NiAs-type NbS (P63/mmc), +3% uniaxial strain along [1-100] by r2SCAN meta-GGA => lattice constant a 3.361 Å, lattice constant c 6.590 Å, density 6.576 g/cm³, mean distance to the nearest neighbour 2.528 Å, shortest distance from S to its first shell of neighbours 2.528 Å, longest distance from S to its first shell of neighbours 2.536 Å; vs expt.: unstrained NbS (NiAs type, P63/mmc): a = 3.33, c = 6.39 Å
cubic SrMgYTaO6 (F-43m) by HSE06 hybrid DFT => lattice constant a 7.873 Å, density 6.503 g/cm³, mean distance to the nearest neighbour 2.122 Å
rhombohedral Ga4NAs2P (R3m) by r2SCAN meta-GGA => lattice constant a 3.788 Å, lattice constant c 37.11 Å, density 5.118 g/cm³, mean distance to the nearest neighbour 2.244 Å, shortest distance from As to its first shell of neighbours 2.372 Å, longest distance from As to its first shell of neighbours 2.444 Å
orthorhombic ordered Sn0.25Ge0.75Se0.75Te0.25 (Amm2), +2% biaxial strain in the (100) plane by HSE06 hybrid DFT => lattice constant a 4.063 Å, lattice constant b 8.383 Å, lattice constant c 12.10 Å, density 5.650 g/cm³, mean distance to the nearest neighbour 2.689 Å, shortest distance from Se to its first shell of neighbours 2.556 Å
monoclinic HgVF5 (C2/c) by PBE+U => lattice constant a 9.212 Å, lattice constant b 6.735 Å, lattice constant c 7.896 Å, β of the conventional cell 115.7 °
tetragonal YV2Ru3 (P4/mmm) by r2SCAN meta-GGA => lattice constant a 3.020 Å, lattice constant c 10.19 Å, density 8.827 g/cm³, mean distance to the nearest neighbour 2.616 Å, shortest distance from Ru to its first shell of neighbours 2.507 Å, longest distance from Ru to its first shell of neighbours 3.020 Å
NaCrHfTe4 (Cm), spins ferromagnetic by r2SCAN meta-GGA => lattice constant a 15.77 Å, lattice constant b 4.059 Å, lattice constant c 6.917 Å, density 5.770 g/cm³, mean distance to the nearest neighbour 2.855 Å, β of the conventional cell 96.81 °
tetragonal Ti8Ge (I4/mmm), +1% uniaxial strain along [110] by r2SCAN meta-GGA => lattice constant a 8.772 Å, lattice constant c 3.929 Å, density 5.004 g/cm³, mean distance to the nearest neighbour 2.829 Å, shortest distance from Ge to its first shell of neighbours 2.813 Å, longest distance from Ge to its first shell of neighbours 2.911 Å
triclinic C18H18Cl2N2O2 (P-1), -1% biaxial strain in the (010) plane by r2SCAN+D3(BJ) => lattice constant a 4.159 Å, lattice constant b 8.794 Å, lattice constant c 11.72 Å, density 1.509 g/cm³, mean distance to the nearest neighbour 1.138 Å, shortest distance from Cl to its first shell of neighbours 1.743 Å; vs expt.: C18H18Cl2N2O2 (P-1): a = 4.488, b = 8.785, c = 11.987 Å (295 K, on the paper's own axes)
monoclinic Li2Se2AsPS2 (Pm) by DFT (PBEsol) => lattice constant a 3.784 Å, lattice constant b 3.663 Å, lattice constant c 33.21 Å, density 3.704 g/cm³, mean distance to the nearest neighbour 2.344 Å, β of the conventional cell 93.07 °
monoclinic NiPd2Sn4 (Cm), -3% biaxial strain in the (010) plane by r2SCAN meta-GGA => lattice constant a 12.26 Å, lattice constant b 4.315 Å, lattice constant c 5.249 Å, density 9.227 g/cm³, mean distance to the nearest neighbour 2.654 Å, shortest distance from Ni to its first shell of neighbours 2.638 Å
bismuthinite (bismuth sulfide) (Pnma), at 4 GPa by r2SCAN+D3(BJ) => lattice constant a 10.90 Å, lattice constant b 3.920 Å, lattice constant c 10.77 Å, density 7.423 g/cm³, mean distance to the nearest neighbour 2.667 Å, shortest distance from S to its first shell of neighbours 2.630 Å; vs expt.: Bi2S3 (Pnma): a = 11.269, b = 3.972, c = 11.129 Å (diffraction, on the paper's own axes); Bi2S3 (bismuthinite, Pnma) at ambient pressure: density = 6.81 g/cm³ (calculated from cell, X-ray)
tetragonal ordered In0.75Ga0.25Sb (I-42m), +2% uniaxial strain along [110] by r2SCAN meta-GGA => lattice constant a 6.519 Å, lattice constant c 25.51 Å, density 5.524 g/cm³, mean distance to the nearest neighbour 2.744 Å, shortest distance from Sb to its first shell of neighbours 2.682 Å, longest distance from Sb to its first shell of neighbours 2.862 Å
orthorhombic ordered Ti1.5Hf1.5V (Immm) by r2SCAN meta-GGA => lattice constant a 3.343 Å, lattice constant b 4.605 Å, lattice constant c 18.68 Å, density 9.017 g/cm³, mean distance to the nearest neighbour 2.705 Å, shortest distance from Ti to its first shell of neighbours 2.610 Å
C12H4I4O2S4 (P-1) by r2SCAN+rVV10 => lattice constant a 6.864 Å, lattice constant b 7.450 Å, lattice constant c 9.740 Å, density 3.141 g/cm³, mean distance to the nearest neighbour 1.426 Å, shortest distance from H to its first shell of neighbours 1.081 Å; vs expt.: a = 7.1, b = 7.729, c = 9.751 Å (single crystal, 300 K, synchrotron single-crystal X-ray diffraction, on the paper's own axes)
Sn2S3Se (P-1), -2.4% biaxial strain in the (001) plane by r2SCAN+D3(BJ) => lattice constant a 6.324 Å, lattice constant b 7.221 Å, lattice constant c 7.402 Å, density 4.910 g/cm³, mean distance to the nearest neighbour 2.569 Å, shortest distance from Se to its first shell of neighbours 2.660 Å
trigonal H8TiN2F6 (P-3m1) by HSE06+D3 => lattice constant a 5.935 Å, lattice constant c 4.656 Å, density 2.314 g/cm³, mean distance to the nearest neighbour 1.370 Å; vs expt.: a = 5.92, c = 4.702 Å (diffraction)
monoclinic Fe2Pd6CuAg (Cm) by r2SCAN meta-GGA => lattice constant a 11.19 Å, lattice constant b 2.792 Å, lattice constant c 9.318 Å, density 10.62 g/cm³, mean distance to the nearest neighbour 2.634 Å, β of the conventional cell 98.18 °
ordered inverse spinel zinc orthotitanate, +0.75% biaxial strain in the (001) plane by HSE06 hybrid DFT => lattice constant a 6.059 Å, lattice constant c 8.336 Å, density 5.266 g/cm³, mean distance to the nearest neighbour 1.955 Å, shortest distance from Zn to its first shell of neighbours 1.990 Å, longest distance from Zn to its first shell of neighbours 2.175 Å; vs expt.: unstrained Zn2TiO4 (P4322): a = 5.993, c = 8.427 Å (diffraction); unstrained Zn2TiO4 (spinel, Fd-3m): density = 5.295 g/cm³ (X-ray density)
CrRu2MgZn (Pmmn), +2.25% biaxial strain in the (100) plane by r2SCAN meta-GGA => lattice constant a 2.896 Å, lattice constant b 16.55 Å, lattice constant c 5.991 Å, density 7.954 g/cm³, mean distance to the nearest neighbour 2.583 Å, shortest distance from Cr to its first shell of neighbours 2.514 Å
trigonal AlBNSb (P3m1), at 2 GPa by r2SCAN+rVV10 => lattice constant a 3.222 Å, lattice constant c 19.33 Å, density 4.975 g/cm³, mean distance to the nearest neighbour 1.979 Å, shortest distance from B to its first shell of neighbours 1.462 Å, longest distance from B to its first shell of neighbours 2.172 Å
rhombohedral CsOsBr6 (R-3m), at 4 GPa by HSE06 hybrid DFT => lattice constant a 6.834 Å, lattice constant c 18.44 Å, density 5.362 g/cm³, mean distance to the nearest neighbour 2.602 Å, shortest distance from Cs to its first shell of neighbours 3.806 Å, longest distance from Cs to its first shell of neighbours 3.806 Å
hexagonal boron phosphide (P63/mmc), +0.75% biaxial strain in the (0001) plane by r2SCAN+rVV10 => lattice constant a 3.223 Å, lattice constant c 7.901 Å, density 1.952 g/cm³, mean distance to the nearest neighbour 1.861 Å, shortest distance from P to its first shell of neighbours 1.861 Å, longest distance from P to its first shell of neighbours 1.861 Å; vs expt.: unstrained BP (sphalerite, F-43m): density = 2.97 g/cm³ (theoretical (X-ray) density)
orthorhombic Ti2Mn2Ir2GaSi (C222), spins parallel by DFT (PBEsol) => lattice constant a 5.901 Å, lattice constant b 5.905 Å, lattice constant c 5.917 Å, density 11.08 g/cm³, mean distance to the nearest neighbour 2.548 Å